Computed values

r2SCAN+D3(BJ) gives Ruddlesden-Popper F$_7$K$_3$Zn$_2$ an average ε$_∞$ of 2.165, a directionally averaged long-wavelength refractive index of 1.471 and a signed birefringence (n$_ε$ − n$_ω$) of -0.007. hybrid DFT (HSE06) gives LuZrTi2P2 [I4mm] ((001) biaxial strain, ε = +0.75%) a DOS within ~0.2 eV of E$_F$ of 0.502 states/eV per atom, an E$_{strained}$ − E$_{unstrained}$ of 1.860 meV/atom and a mean in-plane stress σ$_∥$ (positive = tensile) of 2.139 GPa. vdW-DF2 gives HfSSe$_7$Sn$_3$ [P3m1, no. 156] a cell volume per atom of 29.0 Å3/atom. MS0 predicts that BaCdLi$_2$Sb$_2$ [C2/m, no. 12] (remark: doubtful: it relaxed to a cell whose proportions differ from the given one's by over 8%) has a cell volume per atom of 26.2 Å3/atom. r2SCAN+rVV10 gives MgPb$_4$S$_2$SeTe$_2$ [C2/m, no. 12] a calculated band gap of 0.74 eV. hybrid DFT (HSE06) predicts that CoTi$_2$ [I4/mmm, no. 139] has an enthalpy of formation of -0.34 eV/atom. RPA@r2SCAN predicts that GeZn$_2$ [Fm$\bar{3}$m, no. 225] has an enthalpy of formation of 0.07 eV/atom. TM predicts that In$_4$P$_3$Te [Pm$\bar{3}$m, no. 221] has a DOS within ~0.4 eV of E$_F$ of 0.338 states/eV per atom. TASK gives S$_5$TeTi$_2$W [P3m1, no. 156] (using the WMo$_2$S$_5$Te cell parameters) a net magnetization of 0.11 μB per atom. hybrid DFT (HSE06) predicts that tetragonal strontium dicarbide (under biaxial strain of -4.5% in the (001) plane) has a cell volume per atom of 17.6 Å3/atom. In the lab, unstrained SrC2 (I4/mmm) shows a volume of 19.09 Å³/atom (diffraction). mBEEF gives FrNbSe$_4$Tl$_2$ [I$\bar{4}$2m, no. 121] an enthalpy of formation of -0.84 eV/atom. LAK gives InPbO3 [P-31m] (remark: doubtful: it includes the strain energy of another functional's geometry) an enthalpy of formation of -1.39 eV/atom.